Simulation summary

hexagonal Hf2N2Se [P6_3/mmc] by HSE06 → computed min. direct gap 2.833 eV
orthorhombic Cu2SiS3(100) surface [Cmc2_1], film thickness 5.4 Å by HSEsol → computed min. direct gap 3.139 eV [experiment: bulk Cu2SiS3 (Cc): band gap 2.56 eV (powder)]
Rb5H3Cl2 [C2/m], (100) surface, 18.7 Å film by HSE03 → computed min. direct gap 2.790 eV
Fr2ScInCl6 [Fm-3m], (110) surface, 7.7 Å film by HSEsol → computed min. direct gap 4.620 eV
orthorhombic InAlAsSb(110) surface [Pmn2_1], film thickness 11.2 Å by N12-SX → computed min. direct gap 1.691 eV
In2S3 [R-3c], (11-20) surface, 9.9 Å film by PBEsol+D3(BJ) → computed min. direct gap 0.542 eV [experiment: bulk In2S3 (β, tetragonal, spinel type, I41/amd): smallest direct gap 2.03 eV]
monoclinic InGaSe3 [P2_1/m], sheet, number of layers: 3 by r2SCAN+D3(BJ) → computed min. direct gap 1.624 eV
monoclinic SrTaF7(010) surface [P2_1/m], film thickness 7.2 Å by HSE06 → computed min. direct gap 8.091 eV
tetragonal MgAg2GeSe4 [I-4] by LDA → computed min. direct gap 0.267 eV
monoclinic ScNbO4 (scandium niobate) [C2/m] by HSE12s → computed min. direct gap 5.713 eV [experiment: ScNbO4 (monoclinic wolframite-type, P2/c): band gap 4.8 eV (powder, UV-vis diffuse reflectance)]
MgTaRuIr [F-43m] by HISS → computed min. direct gap 0.826 eV
monoclinic CuCdAlS3(010) surface [Cm], film thickness 3.8 Å by HISS → computed min. direct gap 3.471 eV
tetragonal Sr3PbTe4(110) surface [P4/mmm], film thickness 16.4 Å by r²SCAN → computed min. direct gap 1.752 eV
monoclinic Sr2Bi2O2S3(010) surface [C2/m], film thickness 7.9 Å by PBEsol → computed min. direct gap 1.971 eV
LiZrRhPb [F-43m], (110) surface, 11.5 Å film by HSE06 → computed min. direct gap 0.213 eV
cubic SrGeF6 (strontium hexafluorogermanate) [Fm-3m], (110)-oriented surface, film thickness 5.9 Å by r²SCAN → computed min. direct gap 6.437 eV
Rb2PdSSe [Cmc21] by HISS → computed min. direct gap 3.013 eV, hole conductivity effective mass (directional harmonic mean) 1.302 m_0
tetragonal SiGe(001) surface [P4_122], 12.5 Å layer with hydrogen surface passivation by PBEsol → computed min. direct gap 0.946 eV
monoclinic HgZnSSe(010) surface [Pm], film thickness 18.1 Å by HSE06 → computed min. direct gap 1.635 eV
monoclinic Ag2Ga2SSe3(100) surface [C2], film thickness 10.9 Å by r²SCAN → computed min. direct gap 1.787 eV
orthorhombic PtS2 (platinum(IV) sulfide) [Pbca] by vdW-DF-cx → computed min. direct gap 1.257 eV
HfZrSn2S8, (100) film, approx. thickness 12 Å, Se instead of the outermost S by HISS → computed min. direct gap 1.477 eV
orthorhombic SrWO4 (strontium tungstate) [Cmc2_1] by HISS → computed min. direct gap 4.595 eV
trigonal YCu3P2(11-20) surface [P-3m1], film thickness 5.9 Å by HSE06 (remark: doubtful) → computed min. direct gap 0.288 eV
monoclinic Sc2Bi2Sb2Te9 [Cm] by HSE06+D3(BJ) → computed min. direct gap 1.163 eV
monoclinic Sn5S6(010) surface [C2/m], film thickness 11.2 Å by HSE06 → computed min. direct gap 1.159 eV
Sr5SnSe6 [C2/m], (010) surface, 13.1 Å film by r²SCAN → computed min. direct gap 2.344 eV
trigonal GaAl3P2As2(11-20) surface [P3m1], film thickness 3.9 Å by HSE06 → computed min. direct gap 2.909 eV
monoclinic Rb2TiBr4I2(010) surface [C2/m], film thickness 11.2 Å by N12-SX → computed min. direct gap 2.391 eV
CsLiCl2 [P4/nmm], (100) surface, 12.1 Å film by HSE06 → computed min. direct gap 6.031 eV
rock-salt potassium bromide(001) surface, film thickness 13.1 Å by r²SCAN → computed min. direct gap 5.119 eV [experiment: bulk KBr (Fm-3m): band gap 7.4 eV]
trigonal PbZnSeTe [P3m1], sheet, number of layers: 3 by HSE06+D3 → computed min. direct gap 1.059 eV, hole conductivity effective mass (directional harmonic mean) 1.045 m_0